Calculated properties

compound  symmetry  system  method  remark  result  experiment
CaCoNiGe2  P42/mmc  -  MACE-MPA-0 (machine-learned potential)  without LO-TO splitting  highest-frequency Γ mode without LO–TO splitting 242 cm⁻¹  -
Zr3Se2  No. 139  under an applied pressure of 4.5 GPa  MS-PBEl  -  calculated electronic band gap 0.00 eV  -
Te2BiAsCl2  No. 8  -  HSE06+D3(BJ)  -  volume per atom 28.5 Å³/atom  -
C5RuSe5  C2/c  at 2 GPa  M08-SO  -  calculated electronic band gap 3.65 eV  -
zirconium(IV) sulfide (ZrS2)  -  2D sheet  DFT-LDA  -  ionisation energy 6.49 eV  -
CoAg2Sr2O2Se2  No. 139  -  DFT-LDA  -  density of states within about 0.2 eV of the Fermi energy 0.580 states/eV per atom; spin polarization near E_F -86.44 %; maximum local spin moment 2.000 μ_B  ordered moment 3.7 μB (for Co, 5 K, powder neutron diffraction)
Ta3Ba4NaO12  No. 229  +3% [110]/[001] shear strain  HSE06 hybrid DFT  -  calculated electronic band gap 4.56 eV  -
PbZnTe2  No. 123  -  SG4  without LO-TO splitting  highest-frequency Γ mode without LO–TO splitting 126 cm⁻¹  -
SnPb5S6  No. 12  -  WC  doubtful: the gap is so narrow that the bands may be crossed or inverted  calculated lowest direct bandgap 0.068 eV  -
Cd4Na2KCsP4  No. 107  -  PET-OMAD-S (machine-learned potential)  -  lowest optical phonon frequency at Γ (imaginary shown as negative) 57.34 cm⁻¹  -
HgCuAgGeS4  No. 82  -3% uniaxial strain parallel to [100]  HSE06 hybrid DFT  -  volume per atom 21.5 Å³/atom  -
GaK6BAs4  No. 5  -  PET-MAD-S 1.6+D3(BJ) (machine-learned potential)  -  volume per atom 32.9 Å³/atom  -
BiLi9Sb2  No. 71  (001) plane strained biaxially by +1.5%  DD-r2SCANH  -  calculated lowest direct bandgap 1.584 eV  -
FeCrNa6Si2C2O14  No. 6  +1.5% [010]/[100] shear strain  HSE06 hybrid DFT  not the ground state  calculated electronic band gap 3.67 eV  -
α-cristobalite GeO2  P41212  -  r2SCAN meta-GGA  -  bulk modulus B 20 GPa  GeO2 (rutile, P42/mnm): bulk modulus 258 GPa (K' assumed 7)
ZrScP2  No. 227  -  MACE-MPA-0 (machine-learned potential)  -  bulk modulus B 110 GPa  -
GaCdCuS3  No. 8  P1 ordering, 57% unlike pairs  r2SCAN meta-GGA  -  direction-averaged hole mass m_h (harmonic mean) 0.413 mₑ; energy relative to the Cm ordering 14.55 meV per atom  -
NbMoS4  R3m  at 1.5 GPa  GFN1-xTB (tight binding)  doubtful: it relaxed to a cell whose proportions differ from the given one's by over 8%  volume per atom 16.3 Å³/atom  -
Al8Ni2Nb  No. 71  (100) plane strained biaxially by +4.5%  DFT-LDA  doubtful: the average over energy may be far from the value at the Fermi level itself, and can even change the other way  density of states within about 0.4 eV of the Fermi energy 0.326 states/eV per atom  -
In3ScSr2O8  No. 166  -  GW (G0W0@PBEsol)  -  calculated electronic band gap 3.49 eV  -
Mn6LuSe8  No. 225  +1% uniaxial strain parallel to [111]  r2SCAN meta-GGA  not the ground state  volume per atom 30.9 Å³/atom  -
ZnSn2MgO4  No. 44  -  evGW0@r2SCAN  -  calculated electronic band gap 2.91 eV  -
Y4In3BN8  No. 156  under an applied pressure of 2.5 GPa  LAK  -  direction-averaged hole mass m_h (harmonic mean) 4.816 mₑ  -
Co3Ta  No. 139  at the lattice parameters of TaIr3  vdW-DF-cx  -  magnetization M 0.57 Bohr magnetons per atom  -
MoIrCo6  P4/mmm  -  LDA (VWN)  -  density of states within about 0.2 eV of the Fermi energy 1.457 states/eV per atom; spin polarization near E_F 14.76 %; maximum local spin moment 0.953 μ_B  -
rock-salt cadmium(II) sulfide  No. 225  -  r2SCAN+SOC  -  calculated lowest direct bandgap 2.290 eV  CdS (P63mc): band gap 2.53 eV (298 K)
Sc5GeS4  No. 87  -  r2SCAN-L  -  density of states within about 0.2 eV of the Fermi energy 0.457 states/eV per atom  -
Ti2TaNbCo2Al10  I4/mmm  -  MACE-MPA-0 (machine-learned potential)  -  lowest optical phonon frequency at Γ (imaginary shown as negative) 75.06 cm⁻¹  -
Hf3GeO  No. 63  -2.4% uniaxial strain parallel to [100]  r2SCAN meta-GGA  -  volume per atom 15.9 Å³/atom  -
AlAuZr  No. 74  -  PET-MAD-S 1.6 (machine-learned potential)  -  lowest optical phonon frequency at Γ (imaginary shown as negative) 50.39 cm⁻¹  -
6H-zinc(II) sulfide  No. 186  -3% uniaxial strain parallel to [11-20]  SevenNet-l3i5 (machine-learned potential)  -  volume per atom 20.0 Å³/atom  unstrained ZnS (10-layer polytype, P63mc): volume 19.76 Å³/atom (diffraction)
Ba2KRbP2  No. 115  -  AFQMC  -  energy of cohesion 2.842 eV atom⁻¹  -